First-principles data

GeHfO4 (space group P312)
functional: MACE-MPA-0+D3(BJ) (machine-learned potential)
remark: doubtful: it relaxed to a cell whose proportions differ from the given one's by over 8%
cell volume per atom: 23 Å^3/atom
experiment: GeHfO4 (I41/a): volume 10.34 Å³/atom (diffraction)

CdFeSb2S2 (space group Pm)
functional: SevenNet-l3i5 (machine-learned potential)
remark: without LO-TO splitting
highest Γ-point phonon frequency: 289 cm⁻¹